DFT results

- H–Si–O–Si(O)–OCH3 dimers at +2% strain: VASP (PBE, initial state) O 1s shift -0.39 eV, Si 2p shift of the left atom 0.40 eV, Si 2p shift of the right atom 0.73 eV
- Br5KSr2 [I4/mcm]: HSE06 calculated least direct gap 5.47 eV
- Ra3BiBO3 [R3m]: r2SCAN+rVV10 calculated band gap 1.25 eV
- Ga3InP4 with a thickness of 0.66 µm and a doping concentration of 1 × 10¹⁵ cm⁻³: PBEsol energy above the binaries 21.0 meV per atom
- CCl2N2Sr2 [C2/m]: r²SCAN volume 21.2 Å³ per atom; vs measured: volume = 20.98 Å³/atom (diffraction)
- Ba2CoNbO6 [I4/mmm]: r²SCAN volume 13.3 Å³ per atom
- GdPRu [P4/nmm]: r²SCAN largest atomic moment 7.22 μB, magnetisation 0.00 T, size of the spin polarisation at Fermi level 0.0 %, lead of parallel spins over the best other order -39 meV per magnetic atom
- PaRu3B [Pm-3m]: r²SCAN magnetic moment 0.00 μB per atom
- Os3Pd/Os(0001) at −2% strain, 75 °C, 10000 Pa: our DFT code (PBE) lowest exchange energy with the second layer 1.09 eV, barrier of O + H 1.66 eV, barrier of OH + H 0.91 eV, log10 of the cleaning time in seconds 9.83
- molybdenum dibromide dioxide (MoO2Br2) [Cc]: r2SCAN+D4 formation energy -1.43 eV per atom; vs measured: MoO2Br2 (phase not stated): formation enthalpy = -150.4 kcal/mol (298 K)
- AgAlGeSe4 [I-4]: an optimally tuned hybrid (PBE-based) tuned share of exact exchange at short range 31.6 %, spread of the Wannier function that it's tuned on 2.41 Å²
- GeHoPd [Imm2]: r²SCAN volume 19.1 Å³ per atom
- K3ZnH5 [I4/mcm]: HSE06 calculated least direct gap 4.85 eV
- geikielite (magnesium titanate), (10-14)-oriented surface: r²SCAN surface energy 1.16 J/m²
- tellurium in a 3-micron silicon layer with a doping density of 1.5×10^14 cm^-3: VASP (PBE, full mesh) last level's depth under the conduction edge 0.352 eV, log10 of the dark current -16.5 A/cm²
- AlLaSi (10-11) [P-6m2]: r²SCAN surface energy 1.00 J/m²
- NbOsP [Pnma]: r²SCAN density 12.17 g/cm³, energy above competing phases 24 meV/atom, cohesive energy 6.66 eV/atom, states at Fermi level 0.26 per eV per atom
- BaMg2Ag3 [I4/mmm]: r²SCAN magnetic moment 0.00 μB per atom
- AcPt2Si2 [C2/m], (20-1) surface: r²SCAN surface energy 1.08 J/m²
- AlCNTh [P4/nmm]: r2SCAN+rVV10 volume 15.1 Å³ per atom
- lead(IV) sulfide (PbS2) [I4/mcm]: r2SCAN+rVV10 magnetic moment 0.00 μB per atom
- CaLaN4Ta2 (10-1) [P2/m]: PBE surface energy 0.87 J/m²
- perovskite cesium calcium hydride [Pm-3m], element: H, temperature: 600, vacancies: 2: PET-MAD corrected by r2SCAN, by classical dynamics (remark: an upper limit) log10 of H's tracer diffusion coefficient (or its upper limit) at 600 K with 2% of its sites empty, in dynamics under a potential corrected by DFT -7.41 cm²/s, log ionic conductivity of H (or its upper limit) at 600 K with 2% of its sites empty -2.34 log₁₀ of S/cm
- strontium peroxide (SrO2) [I4/mmm], compare: structure: PBE volume in PBE 14.43 Å³ per atom, formation energy in PBE -1.873 eV per atom; vs measured: volume = 13.76 Å³/atom (diffraction), formation enthalpy = -2.21 eV/atom (298 K)
- lautite (CuAsS) [Pnma]: HSE06 calculated band gap 0.57 eV
- BaPtSbH [P3m1]: r2SCAN+rVV10 calculated band gap 0.00 eV
- orthorhombic LaInO3 [Pnma], (120) surface: r2SCAN+rVV10 surface energy 1.53 J/m²
- F6Li2Pd [P-31m]: r²SCAN mean surface energy of the equilibrium shape 0.40 J/m², share of the equilibrium shape on its main form of face 47 %, flatness of the equilibrium shape 1, elongation of the equilibrium shape 1.14, sphericity of the equilibrium shape 0.93, formation energy of a 5 nm particle -2.244 eV per atom
- WC-type molybdenum monocarbide (10-10): RPBE barrier to splitting gaseous N2 in RPBE 0.40 eV, barrier to splitting adsorbed N2 in RPBE 1.27 eV, transition-state energy for splitting N2 in RPBE 0.40 eV, adsorption energy of whole N2 in RPBE -0.86 eV, energy of N2's fragments side by side in RPBE -0.77 eV
- AgTe3 [Im-3m]: r²SCAN density 7.13 g/cm³, energy above competing phases 27 meV/atom, cohesive energy 2.43 eV/atom, states at Fermi level 0.64 per eV per atom
- LaTcSi [Pnma]: r²SCAN formation energy -0.52 eV per atom
- O4PPr3Zn [R-3m]: r²SCAN formation energy -2.85 eV per atom